First-principles data

We ran r2SCAN on scheelite-type yttrium orthovanadate and found that its lattice parameter a is 5.028 Å, its lattice constant c is 11.20 Å, its density ρ is 4.781 g/cm3, its ⟨dNN⟩ is 1.827 Å, its distance from vanadium to the closest atom in its first coordination shell is 1.722 Å and its largest V–ligand distance in the first coordination shell is 1.722 Å. When YVO4 (I41/a) is measured, a = 5.032, c = 11.233 Å (powder, synchrotron X-ray diffraction). When YVO4 (I41/amd) is measured, the density is 4.22 g/cm³ (298 K).
When YNi4In in F-43m, no. 216 is calculated with r2SCAN, the lattice parameter a is 6.988 Å, the density ρ is 8.534 g/cm3 and the ⟨dNN⟩ is 2.597 Å. In experiments on it, a = 7.034 Å (MgCu4Sn type).
When 1T-platinum disulfide is calculated with r2SCAN+D3(BJ), the lattice parameter a is 3.552 Å, the lattice constant c is 5.089 Å, the density ρ is 7.743 g/cm3, the ⟨dNN⟩ is 2.387 Å and the average nearest-neighbor distance around S (CN = 3) is 2.387 Å. In experiments on it, a = 3.55 Å (CdI2 type) and the density is 7.66 g/cm³ (hexagonal, powder).
When diplatinum silicide in I4/mmm, no. 139 is calculated with r2SCAN, the lattice parameter a is 3.942 Å, the lattice constant c is 5.964 Å, the density ρ is 14.99 g/cm3, the ⟨dNN⟩ is 2.472 Å, the distance from platinum to the closest atom in its first coordination shell is 2.472 Å and the largest Pt–ligand distance in the first coordination shell is 2.982 Å. In experiments on it, a = 3.933, c = 5.91 Å (tetragonal) and the density is 15.196 g/cm³ (α, ZrH2 type, at 34 at.% Si, X-ray density).
When HfPtPd2 in P4/mmm, no. 123 is calculated with r2SCAN, the lattice parameter a is 3.970 Å, the lattice constant c is 4.029 Å, the density ρ is 15.34 g/cm3 and the ⟨dNN⟩ is 2.807 Å.
We ran r2SCAN+rVV10 on 2H-molybdenum ditelluride and found that its lattice parameter a is 3.542 Å, its lattice constant c is 14.18 Å, its density ρ is 7.569 g/cm3 and its ⟨dNN⟩ is 2.721 Å. Measurements on it find a = 3.53, c = 13.96 Å (2H) and a density of 7780 kg/m³.
When MgMo2Rh3 in P4/mmm, no. 123 is calculated with r2SCAN, the lattice parameter a is 2.805 Å, the lattice constant c is 11.15 Å, the density ρ is 9.936 g/cm3 and the ⟨dNN⟩ is 2.692 Å.
We ran r2SCAN on ZrVW in Imma, no. 74 and found that its lattice parameter a is 5.264 Å, its cell length b is 5.330 Å, its lattice constant c is 7.464 Å, its density ρ is 10.34 g/cm3, its ⟨dNN⟩ is 2.790 Å and its average nearest-neighbor distance around V (CN = 6) is 2.651 Å.
When PtSi4C4Sn in P3m1 is calculated with r2SCAN, the lattice parameter a is 3.185 Å, the lattice constant c is 14.50 Å, the density ρ is 6.181 g/cm3, the ⟨dNN⟩ is 1.932 Å, the distance from carbon to the closest atom in its first coordination shell is 1.836 Å and the largest C–ligand distance in the first coordination shell is 1.946 Å.
When Cu2HgGeS2Te2 in C2 (+1% biaxial strain in the (010) plane) is calculated with r2SCAN, the lattice parameter a is 12.65 Å, the cell length b is 5.768 Å, the lattice constant c is 5.905 Å, the density ρ is 6.179 g/cm3, the ⟨dNN⟩ is 2.410 Å and the distance from tellurium to the closest atom in its first coordination shell is 2.602 Å.
We ran r2SCAN on Ga3BP4 in Pmm2, no. 25 and found that its lattice parameter a is 3.672 Å, its cell length b is 7.390 Å, its lattice constant c is 5.265 Å, its density ρ is 3.997 g/cm3 and its ⟨dNN⟩ is 2.176 Å.
When Sc3CoAl3Ge2 in P-62m, no. 189 is calculated with r2SCAN, the lattice parameter a is 6.630 Å, the lattice constant c is 3.967 Å, the density ρ is 4.619 g/cm3, the ⟨dNN⟩ is 2.583 Å and the average nearest-neighbor distance around Ge (CN = 9) is 2.759 Å.
When TiSnSSe3 in P3m1 (at 1.5 GPa) is calculated with r2SCAN+rVV10, the lattice parameter a is 3.647 Å, the lattice constant c is 11.80 Å, the density ρ is 5.323 g/cm3, the ⟨dNN⟩ is 2.579 Å and the avg. NN distance at the Ti site (6 neighbors) is 2.522 Å.
We ran r2SCAN+rVV10 on ordered ZrS1.5Te0.5 in P3m1, no. 156 (ε_biax = -1% in the (0001) plane) and found that its lattice parameter a is 3.707 Å, its lattice constant c is 12.32 Å, its density ρ is 4.600 g/cm3, its ⟨dNN⟩ is 2.614 Å, its distance from sulfur to the closest atom in its first coordination shell is 2.530 Å and its largest S–ligand distance in the first coordination shell is 2.577 Å.
We ran r2SCAN on In3Ga2P3As2 in Imm2 and found that its lattice parameter a is 4.098 Å, its cell length b is 4.098 Å, its lattice constant c is 29.17 Å, its density ρ is 4.926 g/cm3 and its ⟨dNN⟩ is 2.483 Å.
We ran r2SCAN on ordered Mg0.5Zn0.5S in I-42d, no. 122 and found that its lattice parameter a is 5.538 Å, its lattice constant c is 11.01 Å, its density ρ is 3.026 g/cm3, its ⟨dNN⟩ is 2.369 Å, its distance from zinc to the closest atom in its first coordination shell is 2.345 Å and its largest Zn–ligand distance in the first coordination shell is 2.345 Å.
When Y2ZrN3 in C2/m, no. 12 is calculated with r2SCAN, the lattice parameter a is 5.832 Å, the cell length b is 3.365 Å, the lattice constant c is 8.323 Å, the density ρ is 6.325 g/cm3, the ⟨dNN⟩ is 2.358 Å and the average nearest-neighbor distance around N (CN = 6) is 2.389 Å.
When bismuth oxyselenide in I4/mmm, no. 139 (at 7.5 GPa) is calculated with r2SCAN, the lattice parameter a is 3.822 Å, the lattice constant c is 11.87 Å, the density ρ is 10.14 g/cm3, the ⟨dNN⟩ is 2.470 Å, the distance from selenium to the closest atom in its first coordination shell is 3.196 Å and the largest Se–ligand distance in the first coordination shell is 3.822 Å. Measurements on Bi2O2Se (tetragonal layered, I4/mmm) at ambient pressure find a = 3.88, c = 12.16 Å.
When Ca3MgO4 in Cmmm (+0.8% uniaxial strain along [001]) is calculated with r2SCAN, the lattice parameter a is 6.593 Å, the cell length b is 9.308 Å, the lattice constant c is 3.328 Å, the density ρ is 3.391 g/cm3, the ⟨dNN⟩ is 2.296 Å and the distance from calcium to the closest atom in its first coordination shell is 2.329 Å.
When wurtzite beryllium oxide (-1.5% uniaxial strain parallel to [0001]) is calculated with r2SCAN, the lattice parameter a is 2.701 Å, the lattice constant c is 4.310 Å, the density ρ is 3.051 g/cm3, the ⟨dNN⟩ is 1.636 Å, the distance from oxygen to the closest atom in its first coordination shell is 1.636 Å and the largest O–ligand distance in the first coordination shell is 1.643 Å. In the lab, unstrained BeO (P63mc) shows a density of 3.03 g/cm³ (293 K). In the lab, unstrained BeO (wurtzite, P63mc) shows a = 2.695, c = 4.39 Å.
When Mg2CuGaSe4 in I-42m, no. 121 is calculated with r2SCAN, the lattice parameter a is 5.778 Å, the lattice constant c is 11.51 Å, the density ρ is 4.303 g/cm3, the ⟨dNN⟩ is 2.465 Å, the distance from magnesium to the closest atom in its first coordination shell is 2.558 Å and the largest Mg–ligand distance in the first coordination shell is 2.558 Å.
When LaRu2GeP in I4mm, no. 107 (ε_biax = +1% in the (001) plane) is calculated with r2SCAN, the lattice parameter a is 4.220 Å, the lattice constant c is 10.17 Å, the density ρ is 8.159 g/cm3, the ⟨dNN⟩ is 2.542 Å, the distance from germanium to the closest atom in its first coordination shell is 2.461 Å and the largest Ge–ligand distance in the first coordination shell is 2.803 Å.
When BaPdTe2O6 in C2/c, no. 15 is calculated with r2SCAN (remark: doubtful: two programs disagree under PBEsol), the lattice parameter a is 8.518 Å and the lattice constant c is 16.16 Å.
When Mg6CdZnS8 in P4/mmm is calculated with r2SCAN, the lattice parameter a is 5.235 Å, the lattice constant c is 10.42 Å, the density ρ is 3.373 g/cm3 and the ⟨dNN⟩ is 2.567 Å.
When ScCu2InO4 in P-3m1 is calculated with r2SCAN, the lattice parameter a is 3.260 Å, the lattice constant c is 11.46 Å, the density ρ is 5.524 g/cm3 and the ⟨dNN⟩ is 1.904 Å.
We ran r2SCAN on Au4AgIn in C2/m, no. 12 (-1.6% uniaxial strain parallel to [001]) and found that its lattice parameter a is 4.987 Å, its cell length b is 9.156 Å, its lattice constant c is 4.911 Å, its density ρ is 15.51 g/cm3, its ⟨dNN⟩ is 2.885 Å and its distance from silver to the closest atom in its first coordination shell is 2.883 Å.
We ran r2SCAN on Pb3S2Se in P-3m1 and found that its lattice parameter a is 4.272 Å, its lattice constant c is 10.46 Å, its density ρ is 7.680 g/cm3 and its ⟨dNN⟩ is 3.008 Å.
When NbCoCuAl in F-43m is calculated with r2SCAN, the lattice parameter a is 5.968 Å, the density ρ is 7.574 g/cm3 and the ⟨dNN⟩ is 2.584 Å.
We ran r2SCAN on ordered GaP0.75Sb0.25 in I-42m, no. 121 and found that its lattice parameter a is 5.620 Å, its lattice constant c is 11.21 Å, its density ρ is 4.630 g/cm3 and its ⟨dNN⟩ is 2.398 Å.
When TlPbTeCl in R3m is calculated with r2SCAN, the lattice parameter a is 4.521 Å, the lattice constant c is 23.49 Å, the density ρ is 6.883 g/cm3 and the ⟨dNN⟩ is 3.192 Å.
When Rb2PtSe2 in Immm, no. 71 (ε_biax = +3.6% in the (100) plane) is calculated with r2SCAN, the lattice parameter a is 3.756 Å, the cell length b is 7.915 Å, the lattice constant c is 10.54 Å, the density ρ is 5.552 g/cm3, the ⟨dNN⟩ is 2.926 Å and the distance from platinum to the closest atom in its first coordination shell is 2.498 Å.
We ran r2SCAN on wolframite-type scandium tantalate in P2/c, no. 13 (-1% uniaxial strain parallel to [100]) and found that its lattice parameter a is 4.758 Å, its cell length b is 5.716 Å, its lattice constant c is 5.127 Å, its density ρ is 6.905 g/cm3, its ⟨dNN⟩ is 1.951 Å and its distance from scandium to the closest atom in its first coordination shell is 2.074 Å.